First-principles data

PBEsol predicts that B2NAs in C2/m has a volume of 10.8 Å³/atom.
PBE gives GeSiN2O in P21 a volume of 13.2 Å³/atom.
PBEsol predicts that FeCoB in Fmmm has a volume of 8.5 Å³/atom.
LDA predicts that Hf2ZrS6 in C2/m has a volume of 20.8 Å³/atom.
In experiments on InGaO3 (P63/mmc), the volume is 11.42 Å³/atom (diffraction). PBE predicts that InGaO3 in R-3 has a volume of 11.6 Å³/atom.
Measurements on SnS (Fm-3m) find a volume of 24.39 Å³/atom (diffraction). PET-OMAD-S (machine-learned potential) predicts that NaCl-type SnS has a volume of 23.6 Å³/atom.
PBE gives Y3Ga2InN6 in Cm a volume of 13.2 Å³/atom.
PBEsol gives chalcopyrite GaP0.5As0.5 a volume of 21.3 Å³/atom.
SevenNet-l3i5 (machine-learned potential) gives LuZrAu4 in C2/m a volume of 19.8 Å³/atom.
PBEsol predicts that ZrV2CN2 in P3m1 has a volume of 9.7 Å³/atom.
As measured, MgS (Fm-3m) has a volume of 17.61 Å³/atom (diffraction). PBEsol gives wurtzite MgS in P63mc a volume of 22.5 Å³/atom.
PBEsol gives Cu2Ti3TeP6O24 in R3 a volume of 12.7 Å³/atom.
PET-OMat-S (machine-learned potential) predicts that ordered Al0.75In0.25N in P-43m has a volume of 11.8 Å³/atom.
PET-OMat-S (machine-learned potential) predicts that ordered KI0.5Br0.25Cl0.25 in I4/mmm has a volume of 36.3 Å³/atom.
As measured, K2LiAlF6 (Fm-3m) has a volume of 12.06 Å³/atom (diffraction). r2SCAN gives elpasolite K2LiAlF6 a volume of 12.0 Å³/atom.
PBE gives ordered PdGe0.5Si0.5 in Pmn21 a volume of 15.8 Å³/atom.
RPBE gives Pd2PtNi3Ge2Si in Pm a volume of 14.1 Å³/atom.
MACE-MPA-0+D3(BJ) (machine-learned potential) predicts that SnPt2S3Se3 in Cm has a volume of 21.4 Å³/atom.
PET-OMAD-S+D3(BJ) (machine-learned potential) predicts that MoSeTe in R3m has a volume of 20.6 Å³/atom.
PBE predicts that IrNi3 in R-3m has a volume of 12.2 Å³/atom.
PET-OMat-S (machine-learned potential) predicts that Ta2Nb2V2C5N in Pm has a volume of 11.3 Å³/atom.
r2SCAN gives Ge3N4 in I-43d a volume of 11.3 Å³/atom.
PBEsol predicts that ordered Sn0.5Si1.5Ge3Pb in P31m has a volume of 25.6 Å³/atom.
PBEsol gives SnGe2 in P3m1 a volume of 26.7 Å³/atom.
SevenNet-0 (machine-learned potential) gives ordered In0.5Al0.375Ga0.125N in Pm a volume of 13.4 Å³/atom.
MACE-MPA-0 (machine-learned potential) predicts that LuGaAl2O6 in R3 has a volume of 10.1 Å³/atom.
In experiments on MgTe (P63mc), the volume is 33.00 Å³/atom (diffraction). LDA predicts that wurtzite MgTe in P63mc has a volume of 33.1 Å³/atom.
In experiments on Pd (Fm-3m), the volume is 14.71 Å³/atom (diffraction). r2SCAN predicts that fcc Pd has a volume of 14.9 Å³/atom.
PET-MAD-S 1.6 (machine-learned potential) predicts that ordered ThSi0.5Ge0.5 in Pmc21 has a volume of 24.2 Å³/atom.
PBEsol predicts that MnCoNi2 in F-43m has a volume of 11.0 Å³/atom.
PET-OMAD-S (machine-learned potential) predicts that TaSiC2 in P3m1 has a volume of 12.2 Å³/atom.
RPBE gives GaAl5As3P3 in Pmm2 a volume of 22.8 Å³/atom.